Computed values

We ran DFT-PBEsol on a (010)-oriented BiMnCuSe3 surface in P2_1/m (3.9 Å thick film) (remark: not the ground state) and found that its net magnetic moment is 0.8 μB per atom.
We ran DFT (r2SCAN) on Cu3PtCo in Cm and found that its net magnetic moment is 0.4 μB per atom.
We ran DFT (LDA) on a (010)-oriented MoTiV2O8 surface in Immm (9.8 Å thick film) and found that its net magnetic moment is 0.2 μB per atom.
When the (001) surface of MnPt3Cu in Cmcm (3.9 Å film) is calculated with DFT (r2SCAN) (remark: not the ground state), the net magnetic moment is 1.0 μB per atom.
We ran HSEsol on NiFe in P2/m and found that its net magnetic moment is 1.9 μB per atom. In the lab, Fe0.5Ni0.5 (alloy, Fm-3m) shows a saturation moment per atom of 1.65 μB (magnetisation).
When a (110)-oriented RhFe2Ti surface in F-43m (8.3 Å thick film) is calculated with DFT-PBEsol (remark: doubtful), the net magnetic moment is 1.1 μB per atom.
We ran HSE12s on the (010) surface of Mn2Ta2O7 in C2/m (8.9 Å film) (remark: not the ground state) and found that its net magnetic moment is 0.9 μB per atom.
When a (100)-oriented Co3Nb surface in Pmmn (8.2 Å thick film) is calculated with DFT-PBEsol, the net magnetic moment is 0.6 μB per atom.
We ran rVV10 on VS2 in Cmcm and found that its net magnetic moment is 0.3 μB per atom.
We ran hybrid DFT (HSE06) on the (10-10) surface of PdNiF6 in R-3 (7.1 Å film) and found that its net magnetic moment is 0.1 μB per atom.
When a (100)-oriented slab of AlCo2Ti (roughly 9 angstroms thick, using the ordered phase's crystallographic axes, outermost aluminum atoms replaced by nickel) is calculated with vdW-DF-C09 (remark: doubtful: the cells may be in different spin or electronic states, so their differences needn't come from the stated change), the net magnetic moment is 0.2 μB per atom.
When AlNiPt2Co2 in P4mm is calculated with DFT-PBEsol, the net magnetic moment is 0.5 μB per atom.
We ran DFT (LDA) on the (10-10) surface of CoAg2Cu3 in P-3m1 (9.2 Å film) and found that its net magnetic moment is 0.0 μB per atom.
We ran hybrid DFT (HSE06) on the (110) surface of RuFeIrSi in F-43m (8.3 Å film) and found that its net magnetic moment is 1.2 μB per atom.
We ran DFT (r2SCAN) on PtCo2W in I-4m2 and found that its net magnetic moment is 0.6 μB per atom.
We ran hybrid DFT (HSE06) on a (001)-oriented Cu4Ni5 surface in I4/mmm (5.2 Å thick film) (remark: doubtful: the cells may be in different spin or electronic states, so their differences needn't come from the stated change) and found that its net magnetic moment is 0.5 μB per atom.
We ran DFT (r2SCAN) on a (100)-oriented slab of Ni4Pt2Co3 (roughly 11 angstroms thick, using the ordered phase's crystallographic axes, outermost nickel atoms replaced by iron) and found that its net magnetic moment is 1.3 μB per atom.
We ran DFT-PBEsol on the (100) surface of SmRh2B2C in I4/mmm (3.8 Å film) and found that its net magnetic moment is 0.9 μB per atom.
When Mn5Te6 in R-3 is calculated with DFT (r2SCAN) (remark: doubtful: it relaxed to a cell whose proportions differ from the given one's by over 8%), the net magnetic moment is 2.1 μB per atom.
When a (110)-oriented GaIrFeHf surface in F-43m (8.7 Å thick film) is calculated with HSE03, the net magnetic moment is 0.6 μB per atom.
When MnAgAl2 in P4/mmm is calculated with WC, the net magnetic moment is 0.6 μB per atom.
We ran hybrid DFT (HSE06) on a (11-20)-oriented rosiaite-type MnSb2O6 surface (10.4 Å thick film) and found that its net magnetic moment is 0.6 μB per atom.
We ran DFT-PBEsol on a (11-20)-oriented slab of Al3CuNi (approx. thickness 8 Å, Co instead of the outermost Al) and found that its net magnetic moment is 0.1 μB per atom.
When AlNdH6 in R-3m is calculated with DFT (r2SCAN), the net magnetic moment is 0.4 μB per atom.